Simulation summary

Mo, slab cut parallel to the (111) plane, thickness of about 10 Å, with substitution of the outermost Mo by Nb
functional: DFT-PBE
density of states within about 0.2 eV of the Fermi level: 1.010 states/eV per atom

C11b NbSi₂ (001) surface, film 12.3 angstroms in thickness
functional: DFT-PBEsol
density of states within about 0.2 eV of the Fermi level: 0.359 states/eV per atom

NiCu₅ (100) surface (space group C2/m, no. 12), film 11.4 angstroms in thickness
functional: DFT-r2SCAN
density of states within about 0.2 eV of the Fermi level: 0.422 states/eV per atom

CoCuSi₂ (100) surface (space group Pmn2₁, no. 31), film 8.5 angstroms in thickness
functional: DFT-PBEsol
density of states within about 0.2 eV of the Fermi level: 0.442 states/eV per atom

Fe₂B (space group I4/mcm, no. 140)
functional: revPBE
density of states within about 0.2 eV of the Fermi level: 0.802 states/eV per atom
spin polarisation near the Fermi level: -14.11 %
largest spin moment on one atom: 1.705 μB
experiment: ordered moment = 1.9 μB (tetragonal CuAl2-type, for Fe)

NaFeAs, slab cut parallel to the (100) plane, thickness ≈ 8 Å, indices referred to the ordered cell
functional: DFT-r2SCAN
density of states within about 0.2 eV of the Fermi level: 0.544 states/eV per atom
spin polarisation near the Fermi level: 34.16 %
largest spin moment on one atom: 2.556 μB

NiAgCu₂ (100) surface (space group I4̄m2, no. 119), film 3.7 angstroms in thickness
functional: DFT-PBEsol
density of states within about 0.2 eV of the Fermi level: 0.641 states/eV per atom

Hf₂ZrC₃ (101̄0) surface (space group P3̄m1, no. 164), film 5.7 angstroms in thickness
functional: DFT-PBE
density of states within about 0.2 eV of the Fermi level: 0.692 states/eV per atom

HfZr4Se10 (space group R-3m), (0001) surface, 15.0 Å film
functional: DFT-PBEsol
density of states within about 0.2 eV of the Fermi level: 0.296 states/eV per atom

IrGe (space group Pnma), (001) surface, 9.4 Å film
functional: r²SCAN+rVV10
remark: doubtful: the average over energy may be far from the value at the Fermi level itself, and can even change the other way
density of states within about 0.2 eV of the Fermi level: 0.400 states/eV per atom

SnP, slab cut parallel to the (100) plane, thickness of about 12 Å, with substitution of the outermost Sn by In
functional: DFT-PBEsol
remark: doubtful
density of states within about 0.2 eV of the Fermi level: 0.352 states/eV per atom

ZrTi₂SnTe₈ (space group P2/m, no. 10), freestanding sheet, 2 ML
functional: PBE+D3(BJ)
density of states within about 0.2 eV of the Fermi level: 0.424 states/eV per atom

hcp Ru (space group P63/mmc), (0001) surface, 8.6 Å film
functional: WC
density of states within about 0.2 eV of the Fermi level: 1.258 states/eV per atom

Ta₂TiC₃ (space group Immm, no. 71)
functional: WC
density of states within about 0.2 eV of the Fermi level: 0.311 states/eV per atom

NiPtGeSi (100) surface (space group Pmn2₁, no. 31), film 3.6 angstroms in thickness
functional: DFT-r2SCAN
density of states within about 0.2 eV of the Fermi level: 0.557 states/eV per atom

CoPtAl2 (space group Pmc21), (010) surface, 10.3 Å film
functional: DFT-PBEsol
density of states within about 0.2 eV of the Fermi level: 0.760 states/eV per atom

RuAl, slab cut parallel to the (110) plane, thickness of about 11 Å, with substitution of the outermost Al by Ti
functional: DFT-PBE
density of states within about 0.2 eV of the Fermi level: 0.714 states/eV per atom

W₄Ag (110) surface (space group I4/mmm, no. 139), film 4.6 angstroms in thickness
functional: DFT-PBEsol
density of states within about 0.2 eV of the Fermi level: 0.971 states/eV per atom

CoZnOS (112̄0) surface (space group P3m1, no. 156), film 5.2 angstroms in thickness
functional: DFT-PBEsol
density of states within about 0.2 eV of the Fermi level: 0.542 states/eV per atom
spin polarisation near the Fermi level: -99.99 %
largest spin moment on one atom: 2.289 μB

TiIrO₄ (010) surface (space group Cmmm, no. 65), film 6.4 angstroms in thickness
functional: DFT-PBE
density of states within about 0.2 eV of the Fermi level: 0.613 states/eV per atom

ZrNi, (001) film, about 8 Å thick, with Si for the outermost Ni
functional: DFT-PBE
density of states within about 0.2 eV of the Fermi level: 1.074 states/eV per atom

TiWC (112̄0) surface (space group P3m1, no. 156), film 4.5 angstroms in thickness
functional: DFT-PBE
density of states within about 0.2 eV of the Fermi level: 0.780 states/eV per atom

CGeSi₄ (space group Imm2, no. 44)
functional: rev-vdW-DF2
density of states within about 0.2 eV of the Fermi level: 0.060 states/eV per atom

2H-TaS₂, freestanding sheet, 1 layer thick
functional: PBE+D3(BJ)
density of states within about 0.2 eV of the Fermi level: 0.748 states/eV per atom